Computed values

DFT (r2SCAN) predicts that TiTaN (P3m1, no. 156) has a V/N of 12.8 Å3/atom.
SevenNet-l3i5 (machine-learned potential) gives PdPt3 (Pm-3m) a V/N of 15.6 Å3/atom.
PET-OMAD-S (machine-learned potential) gives InGa2N3 (P3m1, no. 156) a V/N of 12.7 Å3/atom.
r2SCAN+D3(BJ) predicts that CaGaN (P4/nmm) has a V/N of 15.6 Å3/atom. When CaGaN (P4/nmm) is measured, the volume is 16.05 Å³/atom (diffraction).
DFT-PBEsol gives lithium (Li) (Fm-3m, no. 225) a V/N of 20.2 Å3/atom. Experiment gives Li (Fm-3m) a volume of 21.35 Å³/atom (diffraction).
DFT-PBEsol predicts that face-centered cubic rhodium has a V/N of 13.5 Å3/atom. When it is measured, the volume is 13.75 Å³/atom (diffraction).
DFT-PBEsol gives alpha-quartz silica ((0001) plane strained biaxially by +2.4%) a V/N of 13.5 Å3/atom. Experiment gives unstrained SiO2 (P3221) a volume of 12.58 Å³/atom (298 K, diffraction).
DFT-PBEsol predicts that CaSn2Sb2 (P-3m1) has a V/N of 30.9 Å3/atom.
DFT (LDA) predicts that GaBNAs (P-6m2) (-1% biaxial strain in the (0001) plane) has a V/N of 15.1 Å3/atom.
DFT-PBE gives delta-Al3Ni2 (P-3m1, no. 164) (at 6 gigapascals) a V/N of 13.3 Å3/atom.
CHGNet 0.3.0 (machine-learned potential) gives NiSi2 (Fm-3m) (at 15 GPa) a V/N of 12.2 Å3/atom. Experiment gives NiSi2 (Fm-3m) at ambient pressure a volume of 13.17 Å³/atom (diffraction).
DFT-PBEsol predicts that Ag2ZnGe (F-43m, no. 216) has a V/N of 16.7 Å3/atom.
DFT-PBE predicts that B20 PtAl (P213) has a V/N of 14.8 Å3/atom.
DFT-PBEsol gives rock-salt hafnium nitride (Fm-3m, no. 225) ((110) plane strained biaxially by -1.2%) a V/N of 11.2 Å3/atom. When unstrained HfN (Fm-3m) is measured, the volume is 11.53 Å³/atom (diffraction).
DFT-PBEsol predicts that RuRhAgCu (F-43m) has a V/N of 13.9 Å3/atom.
PET-OMAD-S (machine-learned potential) gives BaAlSi (P-6m2, no. 187) a V/N of 26.9 Å3/atom.